Simulation summary

* Al$_2$SnSe [No. 122]: DFT (r2SCAN) heat of formation -0.30 eV atom⁻¹
* HfSn$_3$S$_4$Se$_2$Te$_2$ [No. 8], -2.4% equibiaxial strain in (001), other strain components zero: r2SCAN+D3(BJ) average DOS within approximately ±0.4 eV of the Fermi level 0.196 states/eV per atom, energy difference ΔE with respect to the unstrained lattice 7.518 meV per atom, mean in-plane stress (negative in compression) -1.974 GPa
* LuBiK$_2$F$_8$ [No. 123]: r2SCANh calculated min. direct gap 6.741 eV
* Fe$_3$Pt [No. 10]: AM05 mean atomic volume 12.4 Å3/atom; vs expt.: Fe3Pt (Pm-3m): volume 14.49 Å³/atom (diffraction)
* 1T-PtS2 [P-3m1], +6.75% shear strain between [11-20] and [0001]: DFT (r2SCAN) effective mass of electrons 0.30 m0
* Na$_4$CuCl$_5$ [No. 160]: DFT (r2SCAN) effective mass of electrons 0.51 m0
* Ti$_2$SiAsTe$_2$ [No. 115]: rVV10 average DOS within approximately ±0.2 eV of the Fermi level 0.370 states/eV per atom, VRH shear modulus G 30.62 GPa, Young's modulus E in the Hill approximation 76.19 GPa, elastic stiffness c11 150.1 GPa, elastic stiffness c12 43.39 GPa, elastic stiffness c13 21.53 GPa
* stannic sulfide [No. 14]: rVV10 calculated electronic band gap 1.49 eV; vs expt.: SnS2 (hexagonal, P-3m1): band gap 2.3 eV